We ran PET-OMAD-S (machine-learned potential) on SrZnIn [C2/m] and found that its E_f is -0.4 eV atom⁻¹.
When CuMo8 [I4/mmm] (+1.5% uniaxial strain along [110]) is calculated with r²SCAN, the atomic volume is 15 Å³ per atom.
When Ta (Im-3m) is measured, the volume is 18.01 Å³/atom (diffraction). When bcc Ta is calculated with BEEF-vdW, the atomic volume is 18 Å³ per atom.
When AuSnSb [C2, No. 5] is calculated with TM (remark: doubtful: it relaxed to a cell whose proportions differ from the given one's by over 8%), the atomic volume is 26 Å³ per atom.
When Ca2HgO3 [P-3m1] is calculated with LC-ωPBE, the calculated energy gap is 7.7 eV.
We ran HSE06 on Ti2IrCo [R-3m] and found that its calculated energy gap is 0.0 eV.
When InAl5P6 [C222, No. 21] (under biaxial strain of -2.25% in the (001) plane) is calculated with r²SCAN, the distance from phosphorus to the furthest atom in its first coordination sphere is 2.507 angstrom and the strain perpendicular to the (001) plane is 2.195 %.
When CuScSe2 [P3m1] is calculated with TASK, the conduction-band effective mass is 0.76 m0.
We ran PBEsol+DMFT on Ta8Co [I4/mmm, No. 139] (-3% biaxial strain in (001), no Poisson relaxation) and found that its maximum long-time d-shell magnetic moment in the paramagnetic phase is 0.191 μB, its largest unscreened (instantaneous) d-shell local moment is 1.482 μB and its quasiparticle mass enhancement is 1.061.
When MgMnSe2 [P-4m2] (+1% biaxial strain in the (001) plane) is calculated with HSE06, the calculated energy gap is 2.5 eV.
When Fe5Pt3 [P4/mmm, No. 123] is calculated with r²SCAN, the calculated energy gap is 0.0 eV.
When V2MoSi [Ama2] is calculated with SCAN, the 589 nm reflectivity is 59.64 %, the 589 nm refractive index is 4.381, the extinction coefficient k at 589 nm is 3.803, the 193 nm refractive index is 1.646 and the extinction coefficient k at 193 nm is 2.369.
We ran PBEsol on Ga2Al4N3As3 [Cm, No. 8] and found that its E_f is -0.5 eV atom⁻¹.
We ran SevenNet-l3i5 (machine-learned potential) on Co6Al5Si [Cmmm, No. 65] and found that its K_0 is 185 GPa.
We ran MGGAC on Ti2Hf2O7 [C2/m, No. 12] and found that its largest atomic spin magnetic moment is 0.916 μB.
We ran PET-OMAD-S (machine-learned potential) on Ga5Al2As4Bi3 [R3m, No. 160] and found that its lowest Γ-point phonon frequency excluding acoustic modes (imaginary reported as negative) is 22.17 cm^-1.
When Co5Al4Ge [P4/mmm, No. 123] (ferromagnetically ordered) is calculated with r²SCAN (remark: doubtful: it includes the strain energy of another functional's geometry), the E_f is -0.5 eV atom⁻¹.
We ran PBEsol on PdCoAu6 [I4/mmm, No. 139] and found that its atomic volume is 16 Å³ per atom.
When C7H8N4S [P21] is calculated with rMGGAC, the hole effective mass m_h* harmonically averaged over directions is 3.702 m0.
When a 2D sheet of OsReO6 is calculated with PBEsol, the total magnetic moment per atom is 0.1 μB per atom.
We ran PBEsol on Ag4Cd2SiGeS8 [Pm] (+2% biaxial strain in the (001) plane, other dimensions held) and found that its conduction-band effective mass is 0.14 m0.
When InCuGaF6 [P312, No. 149] is calculated with SCAN (remark: doubtful: a missing or small moment may come from starting with too little spin, or none), the calculated energy gap is 0.0 eV.
When Ga2Se3 (Cc) is measured, the band gap is 1.98 eV (β, 300 K, indirect, optical absorption). We ran HSE06 on monoclinic Ga2Se3 and found that its calculated energy gap is 2.1 eV.
We ran r²SCAN on Ca5Ir3S12 [P-62m, No. 189] (+1.6% strain along [1-100], no Poisson relaxation) and found that its DOS within ~0.4 eV of E_F is 0.673 states/eV per atom, its energy relative to the unstrained structure is 0.963 meV atom⁻¹ and its applied uniaxial stress (σ > 0 for tension) is 0.822 GPa.